According to GFN1-xTB (tight binding), CoNi4Si10 (R-3m) (at 6 GPa) has a V/N of 13.9 A^3/atom. As measured, unstrained KAuS (Cmcm) has a volume of 26.89 Å³/atom (diffraction). At the SevenNet-0 (machine-learned potential) level, KAuS (Cmcm, No. 63) (-2.4% uniaxial strain along [001]) (remark: doubtful: it relaxed to a cell whose proportions differ from the given one's by over 8%) shows a V/N of 29.9 A^3/atom. At the revPBE level, ordered InP0.5As0.5 (P-4m2, No. 115) shows a V/N of 28.5 A^3/atom. At the GFN1-xTB (tight binding) level, Si5C3Ge2 (Imm2, No. 44) (+2% uniaxial strain along [001]) (remark: doubtful: it relaxed to a cell whose proportions differ from the given one's by over 8%) shows a V/N of 15.1 A^3/atom. At the PBE+D3(BJ) level, BiSbTe (P3m1) shows a V/N of 32.3 A^3/atom. According to DFT (LDA), antiperovskite Li3OF (Pm-3m, No. 221) has a V/N of 9.3 A^3/atom. At the Stillinger-Weber (force field) level, Hg3ZnS3Se (Pm) shows a V/N of 24.5 A^3/atom. At the GFN1-xTB (tight binding) level, ordered InP0.875As0.125 (Fmm2, No. 42) shows a V/N of 26.8 A^3/atom. According to DFT-PBE, Mg4As2S (P-6m2, No. 187) (P-6m2 order with 50% unlike pairs) has a V/N of 27.5 A^3/atom. According to DFT-PBE, GeTiO4 (P-421m, No. 113) (+0.8% biaxial strain in the (001) plane) has a V/N of 10.3 A^3/atom. According to DFT-PBE, Na2CoRuO4 (C2/m, No. 12) (+1.6% biaxial strain in the (100) plane) has a V/N of 11.1 A^3/atom. At the DFT-PBEsol level, CoCdB2 (Amm2, No. 38) shows a V/N of 10.7 A^3/atom.